DFT results

[SevenNet-0 (machine-learned potential)] HfZr2MoO8 (space group P-4m2): shear modulus (VRH average) = 48.72 GPa, polycrystalline Young's modulus (Hill) = 133.5 GPa, stiffness matrix element C11 = 329.5 GPa, stiffness matrix element C12 = 216.9 GPa, stiffness matrix element C13 = 71.09 GPa, stiffness matrix element C33 = 239.7 GPa
[PET-OMat-S (machine-learned potential)] ZnGeN2 (space group R3m): shear modulus (VRH average) = 78.15 GPa, polycrystalline Young's modulus (Hill) = 198.1 GPa, stiffness matrix element C11 = 265.9 GPa, stiffness matrix element C12 = 95.89 GPa, stiffness matrix element C13 = 66.68 GPa, stiffness matrix element C33 = 288.0 GPa
[PBE] Li2MoO4 (space group Fd-3m): shear modulus (VRH average) = 36.11 GPa, polycrystalline Young's modulus (Hill) = 91.39 GPa, stiffness matrix element C11 = 100.4 GPa, stiffness matrix element C12 = 47.25 GPa, stiffness matrix element C44 = 44.36 GPa
[PBE] InGa₂PAs₂ (space group P3m1): shear modulus (VRH average) = 35.03 GPa, polycrystalline Young's modulus (Hill) = 87.70 GPa, stiffness matrix element C11 = 108.5 GPa, stiffness matrix element C12 = 34.97 GPa, stiffness matrix element C13 = 29.29 GPa, stiffness matrix element C33 = 126.4 GPa
[rVV10] ordered WSe₀.₅Te₁.₅ (space group P3m1): shear modulus (VRH average) = 30.11 GPa, polycrystalline Young's modulus (Hill) = 73.35 GPa, stiffness matrix element C11 = 133.9 GPa, stiffness matrix element C12 = 27.62 GPa, stiffness matrix element C13 = 14.22 GPa
[MACE-MPA-0 (machine-learned potential)] TiN (space group Fm3̄m), same cell size and shape as ZrN: shear modulus (VRH average) = 62.14 GPa, polycrystalline Young's modulus (Hill) = 152.4 GPa, stiffness matrix element C11 = 125.5 GPa, stiffness matrix element C12 = 76.30 GPa, stiffness matrix element C44 = 113.4 GPa, νH = 0.226; vs experiment: unstrained TiN (cubic, Fm-3m): shear modulus = 192 GPa, Young's modulus = 370 GPa, Poisson's ratio = 0.19
[GFN1-xTB (tight binding)] In3GaAl3P7 (space group R3m): shear modulus (VRH average) = 29.34 GPa, polycrystalline Young's modulus (Hill) = 77.13 GPa, stiffness matrix element C11 = 109.7 GPa, stiffness matrix element C12 = 50.67 GPa, stiffness matrix element C13 = 43.32 GPa, stiffness matrix element C33 = 130.4 GPa
[MACE-MPA-0 (machine-learned potential)] HfGe₃Si₂N₈ (space group Pm): shear modulus (VRH average) = 62.82 GPa, polycrystalline Young's modulus (Hill) = 168.2 GPa, νH = 0.339, speed of sound (longitudinal, polycrystalline) = 6.965 km s⁻¹, shear sound speed (polycrystalline) = 3.437 km s⁻¹, Debye temperature from elastic constants = 493.8 K
[PET-MAD-S 1.6 (machine-learned potential)] SnSi₃C₂Ge₂ (space group P3m1): shear modulus (VRH average) = 58.42 GPa, polycrystalline Young's modulus (Hill) = 147.8 GPa, stiffness matrix element C11 = 179.8 GPa, stiffness matrix element C12 = 64.26 GPa, stiffness matrix element C13 = 52.44 GPa, stiffness matrix element C33 = 253.8 GPa
[SevenNet-0 (machine-learned potential)] Co (space group Fm-3m): shear modulus (VRH average) = 56.42 GPa, polycrystalline Young's modulus (Hill) = 146.7 GPa, stiffness matrix element C11 = 168.6 GPa, stiffness matrix element C12 = 99.48 GPa, stiffness matrix element C44 = 78.40 GPa; vs experiment: Young's modulus = 199.7 GPa (β (fcc), 298 K), C11 = 225 GPa (298 K), C12 = 160 GPa (298 K), C44 = 92 GPa (298 K); Co (P63/mmc): shear modulus = 79 GPa
[EAM (force field)] CoPt₃Ni₂ (space group P2/m): shear modulus (VRH average) = 59.50 GPa, polycrystalline Young's modulus (Hill) = 163.8 GPa, νH = 0.376, speed of sound (longitudinal, polycrystalline) = 4.249 km s⁻¹, shear sound speed (polycrystalline) = 1.893 km s⁻¹, Debye temperature from elastic constants = 272.6 K
[CHGNet 0.3.0 (machine-learned potential)] MnNi₂O₃ (space group P3̄m1): shear modulus (VRH average) = 47.73 GPa, polycrystalline Young's modulus (Hill) = 123.5 GPa, stiffness matrix element C11 = 161.9 GPa, stiffness matrix element C12 = 66.10 GPa, stiffness matrix element C13 = 71.49 GPa, stiffness matrix element C33 = 153.9 GPa
[PET-OMat-S (machine-learned potential)] MnCoB2 (space group Amm2): shear modulus (VRH average) = 130.0 GPa, polycrystalline Young's modulus (Hill) = 331.6 GPa, νH = 0.276, speed of sound (longitudinal, polycrystalline) = 7.731 km s⁻¹, shear sound speed (polycrystalline) = 4.302 km s⁻¹, Debye temperature from elastic constants = 712.9 K
[GFN1-xTB (tight binding)] Ga₅Al₂SbAs₆ (space group R3m): shear modulus (VRH average) = 20.74 GPa, polycrystalline Young's modulus (Hill) = 55.71 GPa, stiffness matrix element C11 = 86.27 GPa, stiffness matrix element C12 = 54.74 GPa, stiffness matrix element C13 = 34.82 GPa, stiffness matrix element C33 = 110.0 GPa
[r2SCAN+rVV10] rock-salt PbSe: shear modulus (VRH average) = 31.26 GPa, polycrystalline Young's modulus (Hill) = 79.12 GPa, stiffness matrix element C11 = 142.9 GPa, stiffness matrix element C12 = 12.88 GPa, stiffness matrix element C44 = 18.22 GPa; vs experiment: shear modulus = 25.9 GPa (clausthalite), Young's modulus = 64.8 GPa, C11 = 123.7 GPa (300 K), C12 = 19.3 GPa (300 K), C44 = 16.42 GPa (rock salt, 195.8 K)
[PET-OMat-S (machine-learned potential)] Cu₂NCl (space group C2): shear modulus (VRH average) = 9.32 GPa, polycrystalline Young's modulus (Hill) = 26.91 GPa, νH = 0.445, speed of sound (longitudinal, polycrystalline) = 4.347 km s⁻¹, shear sound speed (polycrystalline) = 1.373 km s⁻¹, Debye temperature from elastic constants = 189.5 K